Computed values

crystal & symmetry & case & method & remark & result & measured \\
\hline
hexagonal BaHfAs$_{2}$ & P6$_{3}$/mmc & - & r²SCAN+D3(BJ)+SOC & - & density of states within about 0.4 eV of the Fermi level 0.139 states/eV per atom & - \\
MgNi & P63/mmc & neutral C interstitial, 36-atom cell & HSE06 & - & density of states within about 0.4 eV of the Fermi level 0.394 states/eV per atom & - \\
monoclinic Ta$_{2}$VO$_{6}$ & C2/m & (010)-oriented surface, 5.6 Å film & r²SCAN+rVV10 & - & net moment 0.3 μB/atom & - \\
tetragonal Ra$_{2}$HgAs$_{2}$ & P4/mbm & selenium substituting for arsenic ($\mathrm{Se_{As}}$), 1 in 12 & r2SCAN & - & lattice constant a 8.653 Å; lattice constant c 4.628 Å; mean distance from the doped site to its nearest neighbour 2.477 Å; change in volume per atom 0.081 % & - \\
V3Mo & Fm-3m & - & LDA & - & density of states within about 0.4 eV of the Fermi level 1.402 states/eV per atom & - \\
orthorhombic Rb$_{2}$AsP$_{2}$ & Fmmm & neutral arsenic on the phosphorus site ($\mathrm{As_{P}}$), 50-atom cell & B1WC & - & calculated widest gap near the Fermi level 1.422 eV; calculated gap between filled and empty levels 1.422 eV & - \\
Nb3In & Pm-3n & Au substituting for In, 25% Au & HSEsol & - & density of states within about 0.4 eV of the Fermi level 0.967 states/eV per atom & - \\
trigonal HgZn$_{2}$S$_{2}$Se & P3m1 & - & r2SCAN & - & lattice constant a 3.972 Å; lattice constant c 19.89 Å & - \\
orthorhombic Sr$_{2}$Pd$_{3}$GaGe$_{4}$ & C222 & potassium substituting for strontium ($\mathrm{K_{Sr}}$), 1 in 6 & HSE06 & doubtful: it includes the strain energy of another functional's geometry & substitution energy 2.0 eV & - \\
tetragonal bismuthyl bromide & - & nanosheet, 2 layers & r²SCAN+D3(BJ) & - & ionization energy 7.4 eV & BiOBr (P4/nmm): ionisation energy 5.94 eV (as-prepared powder, UPS) \\
Sc2IrCrO8 & Cmmm & - & LDA & - & density of states within about 0.4 eV of the Fermi level 0.531 states/eV per atom; spin polarisation near the Fermi level 20.24 %; largest spin moment on one atom 1.349 μB & - \\
monoclinic SiO$_{2}$ (silicon dioxide) & C2/m & aluminum substituting for silicon ($\mathrm{Al_{Si}}$) (site 2 of 3), 1 in 12 & r2SCAN & - & lattice constant a 10.63 Å; lattice constant b 15.13 Å; lattice constant c 8.997 Å; mean distance from the doped site to its 4 nearest neighbours 1.724 Å; change in volume per atom 2.508 % & - \\
tetragonal Zr$_{8}$Au & I4/mmm & (001)-oriented surface, 6.3 Å film & HSEsol & - & work function 3.8 eV & - \\
tetragonal NbV$_{5}$W$_{4}$ & P4/mmm & (110)-oriented surface, 8.6 Å film & HSE06 & - & density of states within about 0.2 eV of the Fermi level 0.675 states/eV per atom & - \\
hexagonal Ag$_{3}$Te & P6$_{3}$/mmc & (10$\bar{1}$0)-oriented surface, 10.7 Å film & AM05 & doubtful: it includes the strain energy of another functional's geometry & surface energy 0.4 J/m2 & - \\
hexagonal NbIr$_{3}$ & P6$_{3}$/mmc & (10$\bar{1}$0)-oriented surface, 9.6 Å film & r2SCAN & - & surface energy 3.1 J/m2 & - \\
Sr2AgGa & Amm2 & (010) surface, 4.5 Å film & HSE06 & doubtful: it includes the strain energy of another functional's geometry & surface energy 0.5 J/m2 & - \\
triclinic MgMnVP$_{2}$O$_{8}$F$_{2}$ & P$\bar{1}$ & neutral native vanadium interstitial, 30-atom cell, from the pure elements & PBEsol & - & defect formation energy -0.6 eV & - \\
orthorhombic Mn$_{6}$Co$_{5}$Ge & Cmmm & (010)-oriented surface, 18.1 Å film & PBEsol & - & net moment 2.0 μB/atom & - \\
trigonal HfSnS$_{3}$Te & P3m1 & phosphorus substituting for sulfur ($\mathrm{P_{S}}$) (site 1 of 3), 1 in 12 & r²SCAN+rVV10 & - & substitution energy 2.4 eV & - \\
tetragonal TiTa$_{2}$Ru$_{4}$Al & P4/mmm & - & PBEsol & - & elastic constant C33 420.8 GPa; elastic constant C44 106.0 GPa; Poisson's ratio (Hill average) 0.309; longitudinal speed of sound in a polycrystal 5.719 km/s; transverse speed of sound in a polycrystal 3.007 km/s; elastic Debye temperature 409.9 K & - \\
tetragonal Ba$_{3}$Ca & P4/mmm & - & r2SCAN & - & density of states within about 0.4 eV of the Fermi level 1.465 states/eV per atom & - \\
gamma-Nb$_{4}$N$_{3}$ & I4/mmm & fluorine substituting for nitrogen ($\mathrm{F_{N}}$) (site 1 of 2), 1 in 15 & r2SCAN & - & lattice constant a 4.425 Å; lattice constant c 8.600 Å; mean distance from the doped site to its 6 nearest neighbours 2.420 Å; change in volume per atom 1.170 % & - \\
monoclinic Mg$_{4}$Y$_{3}$Cu$_{2}$ & C2/m & (100)-oriented surface, 7.7 Å film & LDA & - & work function 3.6 eV & - \\
monoclinic BaZnIn & C2/m & (010)-oriented surface, 10.0 Å film & LDA & doubtful: it includes the strain energy of another functional's geometry & surface energy 0.9 J/m2 & - \\
Ni4Cu3Al & I4/mmm & (100) surface, 7.2 Å film & r2SCAN & - & work function 4.8 eV & - \\
tetragonal Pd$_{2}$GeSi & P4mm & platinum substituting for palladium ($\mathrm{Pt_{Pd}}$) (10-fold site), 1 in 16 & PBEsol & - & substitution energy 0.0 eV & - \\
cubic boron nitride & - & cobalt substituting for boron ($\mathrm{Co_{B}}$), 3.7% Co & r2SCAN & - & lattice constant a 3.642 Å; mean distance from the doped site to its 4 nearest neighbours 1.779 Å; change in volume per atom 2.717 % & - \\
tetragonal VSn$_{2}$ & I4/mcm & - & MACE-MPA-0 (machine-learned potential) & - & volume 20 Å³/atom & VSn2 (Fddd): volume 20.24 Å³/atom (diffraction) \\
rhombohedral OsTlO$_{3}$ & R$\bar{3}$ & (11$\bar{2}$0)-oriented surface, 10.7 Å film & HSE12s+SOC & doubtful: it includes the strain energy of another functional's geometry & surface energy 0.3 J/m2 & - \\
B1 scandium monophosphide & - & sulfur substituting for phosphorus ($\mathrm{S_{P}}$), 1 in 27 & r2SCAN & - & substitution energy -1.6 eV & - \\
TiTa2NbC4 & I-4m2 & (100) surface, 8.8 Å film & r²SCAN+SOC & - & work function 3.5 eV & - \\